First-principles data

Formula  Symmetry  Case  Functional  Remark  top zone-centre optical mode [cm^-1]  observed
tetragonal Zn3Ti2Hf  P4/mmm  -  r2SCAN meta-GGA  without LO-TO splitting  249  -
In2AlP2As  I-4m2  at 2 GPa  r2SCAN meta-GGA  without LO-TO splitting  413  -
monoclinic Zr3N4  C2/m  -  r2SCAN meta-GGA  without LO-TO splitting  738  -
Hf2TiN  P63/mmc  -  DFT (PBEsol)  without LO-TO splitting  506  -
monoclinic SnCdSiO5  C2/c  -2.4% [001] uniaxial strain, lateral dimensions fixed  DFT (PBEsol)  without LO-TO splitting  939  -
RbAu3Si  R3m  +1.5% biaxial strain in the (11-20) plane, other dimensions held  r2SCAN meta-GGA  without LO-TO splitting  295  -
tetragonal VCs2OF5  I4mm  -  DFT (PBEsol)  without LO-TO splitting  941  -
InGa3AsSb3  R3m  -1.5% biaxial strain in the (0001) plane  r2SCAN meta-GGA  without LO-TO splitting  251  -
orthorhombic SbPSe  Immm  -  SevenNet-0 (machine-learned potential)  without LO-TO splitting  351  -
orthorhombic Ti2WNbSi4  Pmm2  -  DFT (PBEsol)  without LO-TO splitting  427  -
tetragonal Al2Au2Y  I4/mmm  -  DFT (PBEsol)  without LO-TO splitting  318  -
cubic NbAlO4  F-43m  -  DFT (PBEsol)  without LO-TO splitting  1014  -
rhombohedral Cu3Co  R-3m  at the lattice parameters of CoPt3  DFT (PBEsol)  without LO-TO splitting  157  -
monoclinic Li2CS3  P2_1/m  -  rVV10  without LO-TO splitting  922  -
hexagonal BBr3  P6_3/m  at 4 gigapascals  PET-OMAD-S+D3(BJ) (machine-learned potential)  without LO-TO splitting  809  -
MgWO4  I41/a  -  r2SCAN meta-GGA  without LO-TO splitting  905  MgWO4 (wolframite, P2/c): highest zone-centre phonon = 916.8 cm⁻¹ (single crystal, Raman scattering)
hexagonal NbBe2  P6/mmm  -  DFT-LDA  without LO-TO splitting  723  -
MgSnTe2  R-3m  -  PET-OMAD-S (machine-learned potential)  without LO-TO splitting  242  -
TeSe2  C2  +0.8% uniaxial strain along [010]  optPBE-vdW  doubtful: it relaxed to a cell whose proportions differ from the given one's by over 8%; without LO-TO splitting  173  -
monoclinic ordered HfS1.5Se0.5  Pm  (100) in-plane biaxial strain of -1.5%  HSE06+D3  without LO-TO splitting  335  -
monoclinic Hg3NI3  Pm  -  DFT (PBEsol)  without LO-TO splitting  495  -
monoclinic Cd2Ge2AsP3  C2  -  HSE06 hybrid DFT  without LO-TO splitting  385  -
tetragonal ScB3As4  P-4m2  -  r2SCAN meta-GGA  without LO-TO splitting  713  -
tetragonal CdLi2SiSe4  I-4  -2.4% [100] uniaxial strain, lateral dimensions fixed  r2SCAN meta-GGA  without LO-TO splitting  417  -
WFe2Ni  P4/mmm  at 5 GPa  DFT (PBEsol)  without LO-TO splitting  298  -
orthorhombic SnWO4  -  (100) in-plane biaxial strain of +1.5%  PET-OMAD-S (machine-learned potential)  without LO-TO splitting  932  unstrained SnWO4 (Pnna): highest zone-centre phonon = 778 cm⁻¹ (powder, micro-Raman spectroscopy)
tetragonal Sn2Hf2O  P4/mmm  -  MACE-MPA-0 (machine-learned potential)  without LO-TO splitting  440  -
hexagonal Al3Pd2Y  P6/mmm  (10-10) in-plane biaxial strain of +1.5%  PET-OMat-S (machine-learned potential)  without LO-TO splitting  430  -
otavite (CdCO3)  R-3c  at 4.5 GPa  r2SCAN meta-GGA  without LO-TO splitting  1431  CdCO3 (R-3c) at ambient pressure: highest zone-centre phonon = 1393 cm⁻¹ (powder, Raman at ambient conditions)
MgCaTe2  P4/mmm  -  r2SCAN meta-GGA  without LO-TO splitting  201  -
orthorhombic GaZnHfMg  Pmmm  (010) in-plane biaxial strain of +0.75%  DFT (PBEsol)  without LO-TO splitting  292  -
orthorhombic ZrHfCN  Pmma  -  DFT (PBEsol)  without LO-TO splitting  660  -